Calculations on SrPdCr2O8 [P-3, no. 147] with r2SCAN shifted to the HSE06 gap yield a refractive index at 589 nm (E ⊥ c) of 2.56 and a refractive index n in the crystallographic c direction at λ = 589 nm of 2.40.

With r2SCAN+U shifted to the HSE06 gap, we obtain for glaucochroite (CaMnSiO4) a refractive index n_a at 589 nm of 1.72, an index of refraction along b at a wavelength of 589 nm of 1.73 and a refractive index n in the crystallographic c direction at λ = 589 nm of 1.73. Measurements on it find a refractive index of 1.735 (at 589 nm, greatest principal value, from two prism indices and the measured optic angle) and a refractive index of 1.685 (glaucochroite, at 589 nm, least principal value).

With r2SCAN+rVV10 shifted to the HSE06 gap, we obtain for aluminum telluride [R3, no. 146] a refractive index at 589 nm (E ⊥ c) of 2.97 and a refractive index n in the crystallographic c direction at λ = 589 nm of 3.27.

Calculations on DyHBr2 [R3m] with r2SCAN+rVV10 shifted to the HSE06 gap yield a refractive index at 589 nm (E ⊥ c) of 2.18 and a refractive index n in the crystallographic c direction at λ = 589 nm of 2.09.

Calculations on LaNb3O9 [P2_1/m, no. 11] with r2SCAN shifted to the HSE06 gap yield a principal index of refraction at λ = 589 nm with vibration direction 3° from c of 2.26, a RI at 589 nm (almost normal to the bc plane) of 2.33 and an index of refraction along b at a wavelength of 589 nm of 2.42.

With r2SCAN shifted to the HSE06 gap, we obtain for CsTlGeF6 [P312, no. 149] a refractive index at 589 nm (E ⊥ c) of 1.51 and a refractive index n in the crystallographic c direction at λ = 589 nm of 1.50.

Calculations on K3Ca3IO8 [R-3m, no. 166] with r2SCAN shifted to the HSE06 gap yield a refractive index at 589 nm (E ⊥ c) of 1.73 and a refractive index n in the crystallographic c direction at λ = 589 nm of 1.71.

Calculations on KCaLaH6 [P-6, no. 174] with r2SCAN shifted to the HSE06 gap yield a refractive index at 589 nm (E ⊥ c) of 2.03 and a refractive index n in the crystallographic c direction at λ = 589 nm of 2.05.

With r2SCAN shifted to the HSE06 gap, we obtain for CaHf7O15 [P-1, no. 2] a n (λ = 589 nm, E at 30° to b) of 2.05, a refractive index for 589 nm light polarised at an angle of 31° to the a-axis of 2.09 and a refractive index at 589 nm normal to the ab plane of 2.10.

With r2SCAN shifted to the HSE06 gap, we obtain for NaAgGa2S4 [I-4, no. 82] a refractive index at 589 nm (E ⊥ c) of 2.38 and a refractive index n in the crystallographic c direction at λ = 589 nm of 2.31.

Calculations on NaCrZr2F11 [C2/m, no. 12] with r2SCAN+U shifted to the HSE06 gap yield a refractive index n in the crystallographic c direction at λ = 589 nm of 1.48, a refractive index along a* (λ = 589 nm) of 1.51 and an index of refraction along b at a wavelength of 589 nm of 1.51.

With r2SCAN+rVV10 shifted to the HSE06 gap, we obtain for Pm2Cl3 [C2/m, no. 12] an index of refraction along b at a wavelength of 589 nm of 2.03, a refractive index for 589 nm light polarised at an angle of 15° to the a-axis of 1.97 and a principal index of refraction at λ = 589 nm with vibration direction 42° from c of 2.69.

With r2SCAN+rVV10 shifted to the HSE06 gap, we obtain for NaRhBr4 [C2/m, no. 12] a principal index of refraction at λ = 589 nm with vibration direction 14° from c of 2.38, a refractive index for 589 nm light polarised at an angle of 27° to the a-axis of 2.53 and an index of refraction along b at a wavelength of 589 nm of 2.55.

With r2SCAN shifted to the HSE06 gap, we obtain for Sr2BiGaO6 [I4/m, no. 87] a refractive index at 589 nm (E ⊥ c) of 2.40 and a refractive index n in the crystallographic c direction at λ = 589 nm of 2.35.

With r2SCAN+rVV10 shifted to the HSE06 gap, we obtain for C18H14N4O6Zn [P-1, no. 2] a refractive index for 589 nm light polarised at an angle of 26° to the a-axis of 1.64, a principal index of refraction at λ = 589 nm with vibration direction 25° from c of 2.14 and a n (λ = 589 nm, E at 56° to b) of 3.37.

With r2SCAN+U shifted to the HSE06 gap, we obtain for MgMoF5 [C2/c] a principal index of refraction at λ = 589 nm with vibration direction 21° from c of 1.53, a refractive index for 589 nm light polarised at an angle of 46° to the a-axis of 1.54 and an index of refraction along b at a wavelength of 589 nm of 1.56.

With r2SCAN+U shifted to the HSE06 gap, we obtain for purpurite (manganese(III) phosphate) a refractive index n_a at 589 nm of 1.99, an index of refraction along b at a wavelength of 589 nm of 1.99 and a refractive index n in the crystallographic c direction at λ = 589 nm of 1.85. Measurements on it find a refractive index of 1.85 (purpurite, single crystal, at 589 nm, least principal value).

Calculations on Li2Tl2PuS4 [C2/m] with r2SCAN shifted to the HSE06 gap yield a principal index of refraction at λ = 589 nm with vibration direction 10° from c of 2.83, an index of refraction along b at a wavelength of 589 nm of 3.16 and a RI at 589 nm (almost normal to the bc plane) of 3.10.

With r2SCAN+rVV10 shifted to the HSE06 gap, we obtain for Ba2CdAsP [Cmc21] a refractive index n_a at 589 nm of 3.72, an index of refraction along b at a wavelength of 589 nm of 3.58 and a refractive index n in the crystallographic c direction at λ = 589 nm of 3.67.

Calculations on Li2PbTeO6 [Pnn2] with r2SCAN shifted to the HSE06 gap yield a refractive index n_a at 589 nm of 1.98, an index of refraction along b at a wavelength of 589 nm of 2.07 and a refractive index n in the crystallographic c direction at λ = 589 nm of 2.03.

Calculations on Cs4Au2BiP [Amm2, no. 38] with r2SCAN+rVV10 shifted to the HSE06 gap yield a refractive index n_a at 589 nm of 3.77, an index of refraction along b at a wavelength of 589 nm of 2.43 and a refractive index n in the crystallographic c direction at λ = 589 nm of 3.40.

With r2SCAN+U shifted to the HSE06 gap, we obtain for Cs4Mn2PdF12 [I4_1/amd, no. 141] a refractive index at 589 nm (E ⊥ c) of 1.62 and a refractive index n in the crystallographic c direction at λ = 589 nm of 1.60.

Calculations on NaHg2F5 [Cmcm, no. 63] with r2SCAN shifted to the HSE06 gap yield a refractive index n_a at 589 nm of 1.58, an index of refraction along b at a wavelength of 589 nm of 1.59 and a refractive index n in the crystallographic c direction at λ = 589 nm of 1.59.

With r2SCAN+U shifted to the HSE06 gap, we obtain for BaSn2VF8 [P-1] a refractive index for 589 nm light polarised at an angle of 39° to the a-axis of 1.69, a n (λ = 589 nm, E at 43° to b) of 1.78 and a refractive index at 589 nm nearly normal to the ab plane of 2.10.

Calculations on C10H16CoN2O4S4 [P21/c] with r2SCAN+rVV10 shifted to the HSE06 gap yield a principal index of refraction at λ = 589 nm with vibration direction 36° from c of 1.58, a refractive index for 589 nm light polarised at an angle of 44° to the a-axis of 1.88 and an index of refraction along b at a wavelength of 589 nm of 1.90.

Calculations on Mg2Sc3VS8 [R-3m, no. 166] with r2SCAN shifted to the HSE06 gap yield a refractive index at 589 nm (E ⊥ c) of 2.50 and a refractive index n in the crystallographic c direction at λ = 589 nm of 2.58.

Calculations on Zn3Al2Se6 [R3, no. 146] with r2SCAN shifted to the HSE06 gap yield a refractive index at 589 nm (E ⊥ c) of 2.51 and a refractive index n in the crystallographic c direction at λ = 589 nm of 2.55.

With r2SCAN+U shifted to the HSE06 gap, we obtain for lepidocrocite (FeO2H) [Cmcm] a refractive index n_a at 589 nm of 2.12, an index of refraction along b at a wavelength of 589 nm of 2.09 and a refractive index n in the crystallographic c direction at λ = 589 nm of 2.43. Measurements on it find a refractive index of 2.2 (lepidocrocite (γ), at 589 nm, single value) and a refractive index of 2.2 (γ, lepidocrocite, at 589 nm, biaxial crystal).

With r2SCAN shifted to the HSE06 gap, we obtain for Cs3Te2OF10 [I4/mmm, no. 139] a refractive index at 589 nm (E ⊥ c) of 1.55 and a refractive index n in the crystallographic c direction at λ = 589 nm of 2.91.

Calculations on YPdTeO6 [P-31c, no. 163] with r2SCAN shifted to the HSE06 gap yield a refractive index at 589 nm (E ⊥ c) of 2.42 and a refractive index n in the crystallographic c direction at λ = 589 nm of 2.08.

With r2SCAN+U shifted to the HSE06 gap, we obtain for FeGeSbO6 [P-31c, no. 163] a refractive index at 589 nm (E ⊥ c) of 2.14 and a refractive index n in the crystallographic c direction at λ = 589 nm of 2.12.

Calculations on AgBiFe2O6(O2) [P1] with r2SCAN+U shifted to the HSE06 gap yield a principal index of refraction at λ = 589 nm with vibration direction 30° from c of 2.37, a refractive index for 589 nm light polarised at an angle of 43° to the a-axis of 2.85 and a n (λ = 589 nm, E at 26° to b) of 3.07.